(102)-oriented tetragonal CePbN surface (P4/nmm)
functional: DFT (r2SCAN)
surface energy γ: 0.72 J m⁻²

Hg2GeSe4 (I-4)
functional: HSE06+D3
V/N: 25.4 A^3/atom
measured: volume 25.93 Å³/atom (diffraction)

tetragonal Zn2CdMgSe4 (I-42m), arsenic interstitial
functional: r²SCAN+rVV10, against HSE06's band edges
donor ionisation energy (E_C − E_D): 1.34 eV
acceptor energy level E_A measured from the top of the valence band: 1.66 eV
trap depth of the deepest defect level, relative to the nearest band edge: 1.10 eV

Sr4Sn5GeO16 (Cm)
functional: DD-r²SCANH with spin-orbit coupling
computed E_g: 5.09 eV

monoclinic Sn4SbSe7 (Cm)
functional: r²SCAN+rVV10
computed E_g: 0.00 eV

monoclinic Cd8Si8Sb15Se (C2)
functional: HSEsol
computed E_g: 0.00 eV

trigonal Bi4As2S3 (P-3m1)
functional: r²SCAN+rVV10
net magnetic moment μ: 0.00 μB/atom

monoclinic Ti4HfPb5O15 (Cm)
functional: DFT (r2SCAN)
net magnetic moment μ: 0.00 μB/atom

orthorhombic Ni2Co (Immm), neutral vacant nickel site
functional: DFT (r2SCAN)
vacancy-induced change in total magnetic moment: -0.33 μB

(110)-oriented cubic Ga2RhLi surface (Fm-3m), slab: large
functional: DFT (r2SCAN)
r2SCAN-calculated carbon adsorption energy ΔE_C: 3.296 eV

tetragonal Ni2TlSe2 (I4/mmm)
functional: DFT (r2SCAN)
V/N: 20.2 A^3/atom
measured: volume 20.04 Å³/atom (diffraction)

δ′-dititanium nitride
functional: DFT (r2SCAN)
computed E_g: 0.00 eV

trigonal GaInAu2O4 (P-3m1)
functional: DFT (r2SCAN)
bulk modulus: 155 GPa

Zn3TeSe2 (Cc), Tl on Zn's site
functional: the study of a defect (r²SCAN+rVV10, against HSE06's band edges, with one trapped carrier's self-interaction removed)
formation energy of the defect with the Fermi level at mid-gap, under growth conditions that favour it: 1.18 eV
ΔH_f of the defect at E_F = E_VBM + E_g/2 on its energetically preferred site, in its most favorable growth limit: 1.15 eV

monoclinic Ga2Ag2Se3S (C2)
functional: hybrid DFT (HSE06)
computed lowest direct bandgap: 1.76 eV
computed fundamental gap including spin–orbit effects: 1.73 eV

hexagonal CdZr2C (P6_3/mmc)
functional: DFT (r2SCAN)
bulk modulus: 112 GPa

monoclinic Hg3O5As (P2_1/c)
functional: DFT (r2SCAN)
enthalpy of formation: -0.80 eV/atom

(101)-oriented orthorhombic Ni3Hf2Si4 surface (Cmce)
functional: the study of adsorption in HSE06+D4 (starting from r²SCAN's structures)
adsorption energy ΔE_H calculated with HSE06+D4: -0.94 eV
HSE06-D4 adsorption energy of CO: -1.85 eV
HSE06+D4 adsorption energy difference ΔE_H* − ΔE_CO*: 0.91 eV

tetragonal TiCu3S4 (I-42m)
functional: r²SCAN+rVV10
largest atomic magnetic moment: 0.17 μB
magnetization: 0.07 T
abs((N_↑ − N_↓)/(N_↑ + N_↓)) at E_F: 56 %
energy of the lowest non-ferromagnetic order relative to the ferromagnetic state: 6 meV per magnetic atom

trigonal Ca2SrO3 (P-3m1)
functional: an estimate of Ce³⁺'s light (r²SCAN+U ΔSCF and a learned potential's force constants)
estimated Stokes shift of the Ce³⁺ emission: 0.38 eV
estimated spectral width of each of the two luminescence bands of trivalent cerium at room temperature: 261 meV

tetragonal InCu2BSe4 (I-42m)
functional: hybrid DFT (HSE06)
computed E_g: 0.81 eV

MnCoGa (P3m1)
functional: DFT (r2SCAN)
remark: 64% if the elements aren't told apart
fraction of the Wulff shape covered by the predominant {hkl} family: 35 %

LiTeBr4 (P-1), (100) surface
functional: r²SCAN+rVV10
surface energy γ: 0.18 J m⁻²

(201)-oriented monoclinic Ru2CaSr3O9 surface (P2_1/c)
functional: DFT (r2SCAN)
remark: may be polar
surface energy γ: 1.17 J m⁻²